DFT results

crystal; space group; system; method; result; experiment
Ta2Mo5; R-3m; biaxially strained by -2% in the (10-10) plane; r2SCAN; volume 16.0 Å³/atom; -
MoTlOCl4; C2; ε_[001] = +3%, uniaxial; r2SCAN+rVV10; "longest distance from O to its first shell of neighbours 1.697 Å; mean transverse strain -0.996 %"; -
RuIn3; P42/mnm; +3% biaxial strain in the (110) plane, other dimensions held; r2SCAN; mean in-plane stress, positive in tension 5.576 GPa; -
vacancy-ordered double perovskite Cs2TeBr6; Fm-3m; -; r2SCAN; bulk modulus 11 GPa; bulk modulus = 14 GPa (powder, synchrotron X-ray diffraction to 10.3 GPa in neon)
MgLa2ZrO6; R-3; biaxially strained by +1% in the (0001) plane; PBEsol; theoretical band gap 4.12 eV; -
Ga2Al3B3N8; P-6m2; -; HSEsol; theoretical band gap 2.38 eV; -
Mg6Pt2Ag; P-3m1; -; HSE12s; volume 17.8 Å³/atom; -
MgHF; Pmn21; -; r2SCAN; "lattice constant a 3.014 Å; lattice constant b 4.563 Å; lattice constant c 4.548 Å; density 2.352 g/cm³; mean distance to the nearest neighbour 1.949 Å"; -
ZrTa2SnSe8; P2/m; ε_[010] = -1%, uniaxial; SCAN+rVV10; volume 24.5 Å³/atom; -
Rb4RuO4; C2/m; -; PBEsol; largest spin moment on one atom 1.242 μB; -
Ag3PS4; I-42m; -1% biaxial strain in the (001) plane; r2SCAN; "energy relative to the unstrained cell 0.707 meV/atom; mean in-plane stress, positive in tension -0.498 GPa"; -
Ga3In4As4Sb3; R3m; -; HSE06; theoretical smallest direct gap 0.410 eV; -
ScAl2N3; Amm2; -; SCAN; theoretical smallest direct gap 2.773 eV; -
Mn3SnGe2; P6/mmm; -; rMGGAC; theoretical band gap 0.00 eV; -
PbLaBiZrO6; R3; -; SevenNet-0 (machine-learned potential); "elastic constant C44 19.14 GPa; Poisson's ratio (Hill average) 0.336; longitudinal speed of sound in a polycrystal 3.562 km/s; transverse speed of sound in a polycrystal 1.772 km/s; elastic Debye temperature 232.4 K"; -
GeSi8C; R3m; uniaxial ε_[11-20] = -4.5%, ε⊥ = 0; PBEsol; "density of states within about 0.2 eV of the Fermi level 0.115 states/eV per atom; energy relative to the unstrained cell 19.97 meV/atom; uniaxial stress, positive in tension -7.992 GPa"; -
CoAgRu6; P2/m; lattice fixed to that of CoAgCu6; PBEsol; magnetic moment 0.12 μB/atom; -
ordered Mg0.25Cd0.75S; I-42m; -; HSE06; theoretical smallest direct gap 2.672 eV; -
MnPt3Co2; Pmm2; -; r2SCAN; volume 14.0 Å³/atom; -
Pd4CoNiIn6; I4/mmm; -; PBEsol; bulk modulus 138 GPa; -
PtFe2CoNi; P4mm; -; PBEsol; formation energy -0.03 eV/atom; -
Cu2HgSiO4; Pmn21; ε_[010] = -2.25%, uniaxial; r2SCAN; volume 11.9 Å³/atom; -
HfTaSnTe6; P3m1; ε_[1-100] = +1.5%, uniaxial; rev-vdW-DF2; theoretical band gap 0.00 eV; -
Ti2Al; Cmcm; -; MS-PBEl; volume 16.7 Å³/atom; -